{"formula": "scheelite-type barium molybdate", "xc": "PBEsol", "elastic constant C44 [GPa]": 27.65, "highest zone-centre vibration of the computed cell [cm⁻¹]": 886.2, "Poisson's ratio (Hill average)": 0.325, "longitudinal speed of sound in a polycrystal [km/s]": 4.389, "transverse speed of sound in a polycrystal [km/s]": 2.233, "elastic Debye temperature [K]": 293.6, "experimental value": "Debye temperature 295 K (calorimetric, relaxation calorimetry at very low temperatures)"}
{"formula": "BaZn2Si", "sg": "R-3m, #166", "case": "on the lattice of BaCu2Si", "xc": "PBEsol", "resistivity at 300 K [μΩ cm]": 33.7}
{"formula": "Mo3WO12", "sg": "Cm", "case": "at 2 GPa", "xc": "r2SCAN", "lowest optical phonon at the zone centre (negative if imaginary) [cm⁻¹]": -82.77, "mean electronic relative permittivity": 5.232, "long-wavelength refractive index (mean over directions)": 2.288}
{"formula": "rock-salt lead sulfide", "case": "-2% biaxial strain in the (111) plane", "xc": "LDA", "remark": "without LO-TO splitting", "highest zone-center phonon [cm-1]": 96, "experimental value": "unstrained PbS (Fm-3m): highest zone-centre phonon 65 cm⁻¹ (at 300 K)"}